Q: What does HSE06@PBE give for Ga1 Li1 P2 Sr1 in I4̄m2 (-2% uniaxial deformation along [110])?
A: The computed direct gap E_g,dir is 1.641 eV.

Q: What does r²SCAN give for As1 Bi4 I1 O4 in C2/m (+0.75% uniaxial deformation along [001])?
A: The cell volume per atom is 20.5 Å³ per atom.

Task: estimate the r²SCAN result for hafnium(IV) silicate (HfSiO₄) in Imm2.
Answer: average electron effective mass 0.65 m_e

Task: estimate the PBEsol result for Ge1 Hf1 O8 Si2 in I4̄m2 (biaxial ε_∥ = -2%, (001) plane) (remark: doubtful).
Answer: energy relative to the unstrained structure 9.911 meV per atom

Task: estimate the r²SCAN result for Zr2CO in P63/mmc.
Answer: E_form -1.98 eV atom⁻¹

Q: What does PBE+D3(BJ) give for Pt3S2Se4 in C2/m (-1.6% biaxial strain in the (001) plane) (remark: without LO-TO splitting)?
A: The maximum zone-center phonon frequency (no LO-TO splitting) is 320 cm⁻¹.

Task: estimate the PBE result for Al1 Ga1 In1 Sb3 in P3m1 (+2.25% uniaxial deformation along [11̄00]).
Answer: cell volume per atom 32.6 Å³ per atom

Task: estimate the LDA result for Ge1 O2 Zn1 in Cmc2₁.
Answer: average electron effective mass 0.35 m_e

Q: What does PBE give for Bi2 O6 Ru1 Ti1 in R3̄?
A: The directional harmonic mean hole mass ⟨1/m_h*⟩⁻¹ is 1.610 m_e.

Q: What does PBE give for Ga1 N2 Sc1 in P3m1 (biaxial ε_∥ = +2%, (112̄0) plane)?
A: The energy relative to the unstrained structure is 7.682 meV per atom and the average of the two in-plane principal stresses (tension taken as positive) is 4.805 GPa.

Task: estimate the HSE06 result for As1 In2 P1 in P4̄m2.
Answer: computed bandgap 0.92 eV

Task: estimate the PBE result for Sc2InAlO6 in R3 (+2% biaxial strain in the (0001) plane, other dimensions held) (remark: doubtful).
Answer: directional harmonic mean hole mass ⟨1/m_h*⟩⁻¹ 1.375 m_e and energy relative to the unstrained structure 11.78 meV per atom

Task: estimate the HSE06 result for Al2 N1 P1 in P3m1 (ε_biax = +2.4% in the (0001) plane, all other strains zero).
Answer: computed bandgap 0.30 eV

Q: What does PET-OMat-S (machine-learned potential) give for β-Si3N4 in P63/m (at 8 GPa)?
A: The cell volume per atom is 10.3 Å³ per atom.
In the lab, Si3N4 (P63/m) at ambient pressure shows a volume of 10.39 Å³/atom (150 K, diffraction).

Q: What does PW91 give for B2 MnAu?
A: The average DOS within approximately ±0.4 eV of the Fermi level is 0.559 states/eV per atom and the largest single-site spin moment (m_max) is 4.139 μ_B.
Experimentally, MnAu (distorted CsCl type, P4/mmm) has an ordered moment of 3.5 μB (for Mn).

Q: What does r²SCAN give for Cd2 Hg2 S3 Se1 in P3m1 (biaxial ε_∥ = -1%, (112̄0) plane)?
A: The out-of-plane strain ε_⊥ for the (112̄0) orientation is 1.182 %.

Q: What does SevenNet-l3i5 (machine-learned potential) give for Hf1 O8 Zr3 in Amm2?
A: The cell volume per atom is 11.6 Å³ per atom.

Q: What does SevenNet-0 (machine-learned potential) give for Cu4 In7 Sb1 in R3m?
A: The G_H is 10.42 GPa, the VRH Young's modulus is 29.45 GPa, the c11 is 71.24 GPa, the c12 is 48.80 GPa, the c13 is 49.52 GPa and the c33 is 68.80 GPa.

Q: What does PET-OMat-S (machine-learned potential) give for elemental antimony (Sb) in I4₁/amd?
A: The cell volume per atom is 29.5 Å³ per atom.
Experimentally, Sb (R-3m) has a volume of 30.21 Å³/atom (299 K, diffraction).

Q: What does PBEsol give for C1 Ge4 Si3 Sn2 in R3m (P = 6 GPa)?
A: The cell volume per atom is 20.1 Å³ per atom.

Task: estimate the Vashishta (force field) result for zinc-blende indium monophosphide in F4̄3m (-0.75% uniaxial deformation along [110]).
Answer: energy relative to the unstrained structure 0.373 meV per atom and uniaxial stress (tension positive) -0.632 GPa

Task: estimate the TASK result for tungsten(IV) sulfide (WS₂) in P6₃/mmc (biaxial ε_∥ = +3%, (0001) plane).
Answer: computed direct gap E_g,dir 1.668 eV
As measured, unstrained WS2 (P63/mmc) has a smallest direct gap of 1.98 eV (300 K, A exciton transition energy, exciton binding not added).

Task: estimate the PBE0@PBE result for a 2D form of zirconium disulphide (ZrS₂) (uniaxial strain of -1.5% parallel to the shortest primitive vector).
Answer: E_vac − E_VBM 7.26 eV

Q: What does r²SCAN give for Pb2RuNbO6 in I4/m (remark: doubtful: it includes the strain energy of another functional's geometry)?
A: The E_form is -1.77 eV atom⁻¹.

Task: estimate the SevenNet-l3i5 (machine-learned potential) result for In1 N3 Sc1 Y1 in P3m1 (remark: without LO-TO splitting).
Answer: maximum zone-center phonon frequency (no LO-TO splitting) 591 cm⁻¹

Task: estimate the LDA result for strontium digallide (SrGa₂) in P6/mmm.
Answer: cell volume per atom 24.3 Å³ per atom

Task: estimate the PBE result for K3 O1 S2 in P3 (biaxial ε_∥ = -1.6%, (0001) plane).
Answer: cell volume per atom 26.7 Å³ per atom

Q: What does PBE+D3(BJ) give for silver thioaluminate (AgAlS₂) in P3m1 (-1% uniaxial deformation along [11̄00])?
A: The average electron effective mass is 0.20 m_e.

Q: What does PET-OMat-S (machine-learned potential) give for ω-zirconium in P6/mmm?
A: The G_H is 43.01 GPa, the VRH Young's modulus is 112.2 GPa, the c11 is 162.6 GPa, the c12 is 82.43 GPa, the c13 is 43.67 GPa and the c33 is 196.4 GPa.
When Zr (P6/mmm) is measured, the shear modulus is 45.1 GPa (ultrasonic interferometry at 6.9-10.9 GPa) and the Young's modulus is 118.3 GPa (ultrasonic velocities).

Task: estimate the PBE result for KScCd2F8 in Cm (-0.75% uniaxial strain along [010]).
Answer: a-axis lattice constant 17.58 angstrom, b-axis lattice constant 4.093 angstrom, c-axis lattice parameter 6.603 angstrom, D_calc 3.265 g/cm^3, avg. NN distance r_NN 2.103 angstrom and shortest bond length from Sc to its first coordination sphere 1.931 angstrom

Q: What does PBEsol give for Ag3 In4 Sb1 in Pm?
A: The average DOS within approximately ±0.2 eV of the Fermi level is 0.351 states/eV per atom.

Task: estimate the PBEsol result for Sn2GeSiO8 in P2/m.
Answer: lowest zone-center optical phonon frequency (negative if imaginary) 124.5 cm⁻¹ and relative permittivity ε_r (electronic contribution, averaged over directions) 4.334